{"compound": "hexagonal CsC", "space_group": "P-62m, #189", "method": "PET-MAD-S 1.6 (machine-learned potential)", "volume [Å³/atom]": 32}
{"compound": "tetragonal Li2Ca4PNSe2", "space_group": "I4/mmm, #139", "method": "vdW-DF", "volume [Å³/atom]": 23}
{"compound": "tetragonal BaCaF4", "space_group": "I41/amd, #141", "method": "DFT (PBEsol)", "volume [Å³/atom]": 16}
{"compound": "rhombohedral Ge3Si5", "space_group": "R3m, #160", "system": "-0.8% strain applied along the [0001] axis", "method": "GFN1-xTB (tight binding)", "volume [Å³/atom]": 23}
{"compound": "tetragonal TaAs", "space_group": "I41md, #109", "system": "+1.5% strain applied along the [001] axis", "method": "r2SCAN+SOC", "volume [Å³/atom]": 17}
{"compound": "Mg2SeTe", "space_group": "R3m", "system": "-2.4% biaxial strain in the (0001) plane", "method": "hybrid DFT (HSE06)", "volume [Å³/atom]": 29}
{"compound": "orthorhombic Rh2B", "space_group": "Pnnm, #58", "method": "SG4", "volume [Å³/atom]": 12}
{"compound": "orthorhombic TaW3Mo4", "space_group": "Pmm2, #25", "method": "DFT (PBEsol)", "volume [Å³/atom]": 16}
{"compound": "rhombohedral InGa3P3Sb", "space_group": "R3m, #160", "method": "DFT (LDA)", "volume [Å³/atom]": 23}
{"compound": "ScCo3B2", "space_group": "P6/mmm", "experiment": "volume = 10.23 Å³/atom (diffraction)", "method": "revTPSS", "volume [Å³/atom]": 10}
{"compound": "cubic Hf3TaAs", "space_group": "Pm-3m, #221", "method": "MACE-MPA-0 (machine-learned potential)", "volume [Å³/atom]": 23}
{"compound": "tetragonal Ag5Cu3", "space_group": "P4/mmm, #123", "method": "DFT (r2SCAN)", "volume [Å³/atom]": 15}
{"compound": "Sr2AgAu3Al6", "space_group": "P-6m2", "method": "PET-OMAD-S (machine-learned potential)", "volume [Å³/atom]": 20}
{"compound": "orthorhombic TaMoAsP", "space_group": "Imm2, #44", "method": "DFT (PBEsol)", "volume [Å³/atom]": 16}
{"compound": "cubic Hf3TaC", "space_group": "Pm-3m, #221", "method": "r2SCAN+D3(BJ)+SOC", "volume [Å³/atom]": 18}
{"compound": "triclinic RbLi2InBr5Cl", "space_group": "P1, #1", "method": "WC", "volume [Å³/atom]": 31}
{"compound": "monoclinic Ga2Al2Bi3Sb", "space_group": "C2, #5", "method": "DFT (r2SCAN)", "volume [Å³/atom]": 31}
{"compound": "orthorhombic Rh2CuSi", "space_group": "Immm, #71", "method": "hybrid DFT (HSE06)", "volume [Å³/atom]": 12}
{"compound": "rhombohedral InGa4Sb5", "space_group": "R3m, #160", "system": "1.5 GPa", "method": "PET-OMAD-S (machine-learned potential)", "volume [Å³/atom]": 29}
{"compound": "orthorhombic Sc9Hf2Zr", "space_group": "Immm, #71", "method": "BEEF-vdW", "volume [Å³/atom]": 24}
{"compound": "orthorhombic Sc2Ru3Al", "space_group": "Cmmm, #65", "method": "r2SCAN+SOC", "volume [Å³/atom]": 15}
{"compound": "tetragonal Ca6Mg2CuAg3", "space_group": "I4mm, #107", "method": "BEEF-vdW", "volume [Å³/atom]": 28}
{"compound": "Hf3ZrC2N2", "space_group": "P4mm", "method": "HSE12s", "volume [Å³/atom]": 12}
{"compound": "CdHgBi2As2", "space_group": "Pm", "method": "rMS-RPBEl", "volume [Å³/atom]": 27}